tetradymite-type Bi2Te2Se; r²SCAN+D3(BJ)-ATM; calculated smallest valence-to-conduction band gap at the same k-point: 0.575 eV [measured: band gap 0.3 eV (n-type)]
AuAl (Pnma); DFT-HSE06; density of states within about 0.2 eV of the Fermi energy: 0.202 states/eV per atom
Cs2Ag3H5 (C2/m); r²SCAN+D4 (remark: doubtful); electron band mass: 1.00 mₑ
LaAuS2 (R-3m); PET-MAD-S 1.6 (machine-learned potential); V/N: 31.0 Å³/atom
Li2GeMoN4 (I-4), under biaxial strain of +2% in the (001) plane; DD-RSH-CAM; calculated bandgap energy: 3.43 eV
L10 NiFe (P4/mmm), +1% biaxial strain in the (110) plane; DFT-PBEsol (remark: without LO-TO splitting); highest Γ-point phonon frequency: 294 1/cm
La2NiCu (Amm2); DFT-PBEsol; V/N: 22.8 Å³/atom
RaS2 (C2/c), under biaxial strain of -1.6% in the (001) plane; DFT-HSE06; calculated bandgap energy: 2.78 eV
NaLiRaSnSe4 (I-4); PBEsol+SOC; electron band mass: 0.23 mₑ
InAlPSb (Pmm2); DFT-HSE06; calculated bandgap energy: 0.87 eV
Hf2MnPd (Fm-3m); PET-OMat-S (machine-learned potential) (remark: without LO-TO splitting); highest Γ-point phonon frequency: 170 1/cm
ZnAlAsSe (R3m); DFT-r2SCAN; calculated bandgap energy: 2.00 eV
FrRb2Ag3Sb2 (R-3m); DFT-r2SCAN; lowest zone-center optical phonon frequency (negative if imaginary): 34.55 1/cm
Zn4GaSn (Pmmm); WC; density of states within about 0.2 eV of the Fermi energy: 0.330 states/eV per atom
RbAuO2 (Cmcm); MACE-MPA-0 (machine-learned potential); V/N: 23.3 Å³/atom [measured: volume 20.89 Å³/atom (diffraction)]
Nb2PdSi2 (Immm), -1.5% uniaxial strain along [100]; DFT-r2SCAN; density of states within about 0.2 eV of the Fermi energy: 0.311 states/eV per atom; E_strained − E_unstrained: 2.500 meV/atom; stress along the uniaxial loading direction (positive for tension): -3.471 GPa
CuIn2AsSe2 (I-4m2); PET-OMat-S+D3(BJ) (machine-learned potential); V/N: 25.7 Å³/atom
YSc2In2N5 (I4/mmm); SOGGA11; electron band mass: 0.36 mₑ
LaNi2Al3 (P6/mmm); r²SCAN+rVV10; calculated bandgap energy: 0.00 eV
Sn2PbSi (P-6m2); DFT-r2SCAN; a: 4.481 Å; c-axis lattice parameter: 14.94 Å; volumetric mass density: 6.044 g cm⁻³; mean nearest-neighbour distance: 2.690 Å; shortest Si–X distance (X in the first shell): 2.392 Å; longest center-to-vertex distance in the Si coordination polyhedron: 2.702 Å
In4Al2AsBi5 (P3m1), with the lattice vectors of In4Al2AsSb5; DFT-r2SCAN; lowest zone-center optical phonon frequency (negative if imaginary): 15.08 1/cm
Ba4S3O (C2/m); DFT-PBEsol; lowest zone-center optical phonon frequency (negative if imaginary): -39.61 1/cm; ⟨ε_∞⟩: 5.183; direction-averaged n(0): 2.277
ZnNi2Ga (P4/mmm); DFT-HSE06; V/N: 11.9 Å³/atom
Ga7P2As2Sb3 (R3m); SevenNet-l3i5 (machine-learned potential) (remark: without LO-TO splitting); highest Γ-point phonon frequency: 325 1/cm